DFT results

- HfSSe in P3m1, sheet, 1 layer: PBE+D3(BJ) conduction band minimum below the vacuum level 5.00 eV
- B1 rubidium fluoride, (001) slab, 17.2 Å film: r2SCAN conduction band minimum below the vacuum level 0.34 eV
- lonsdaleite (carbon), (0001) slab, 8.3 Å film, hydrogen-capped: LDA conduction band minimum below the vacuum level 1.02 eV
- rock-salt sodium hydride, (110) slab, 8.5 Å film: revPBE conduction band minimum below the vacuum level 1.25 eV
- SnGe3S2Se2 in Pm, monoclinic, freestanding sheet, 2 layers: HSE06@PBE (remark: doubtful) conduction band minimum below the vacuum level 3.55 eV
- hexagonal gallium telluride in P63/mmc, hexagonal, freestanding sheet, 3 layers: HSE06@PBE conduction band minimum below the vacuum level 3.97 eV
- Cu2InAlO4 (copper indium aluminum oxide) in C2/m, monoclinic, (010) slab, 6.1 Å film: PBEsol conduction band minimum below the vacuum level 4.26 eV
- KYS2 (potassium yttrium sulfide) in R-3m, rhombohedral, (11-20) slab, 8.1 Å film: PBE conduction band minimum below the vacuum level 2.18 eV
- InAlN2 (indium aluminum nitride) in Pna21, orthorhombic, (100) slab, 14.3 Å film: LDA conduction band minimum below the vacuum level 4.44 eV
- rutile tin dioxide, (100) slab, 9.5 Å film: LDA conduction band minimum below the vacuum level 6.82 eV; vs measured: SnO2 (P42/mnm): electron affinity = 4.3 eV
- α-SnSe in Pnma, sheet, 2 layers: rev-vdW-DF2 conduction band minimum below the vacuum level 3.72 eV; vs measured: SnSe (orthorhombic (GeS-type, Pnma)): electron affinity = 4.03 eV ((100) face, photoemission plus optical absorption)
- vacancy-ordered double perovskite rubidium hexabromostannate, (111) slab, 6.1 Å film: HSE06@PBE conduction band minimum below the vacuum level 4.36 eV